NaFeF3 (Cmcm): theory against experiment

Néel temperature. Calculations give 27 K with r2SCAN+U. Experiment gives 46 K (postperovskite, polycrystal, canted, weak ferromagnetism; phase recovered from high pressure, magnetic susceptibility) and 48 K.

Volume. Calculations give 12.4 Å³/atom with PET-OMat-S (machine-learned potential), 12.41 Å³/atom with PBE+U, 11.71 Å³/atom with r2SCAN+U, 12.27 Å³/atom with PBE, 11.46 Å³/atom with PBEsol, 11.61 Å³/atom with r2SCAN, 11.42 Å³/atom with r2SCAN+rVV10, 12.78 Å³/atom with MACE-MPA-0 (machine-learned potential) and 10.74 Å³/atom with LDA. Measurements give 11.95 Å³/atom (300 K, diffraction).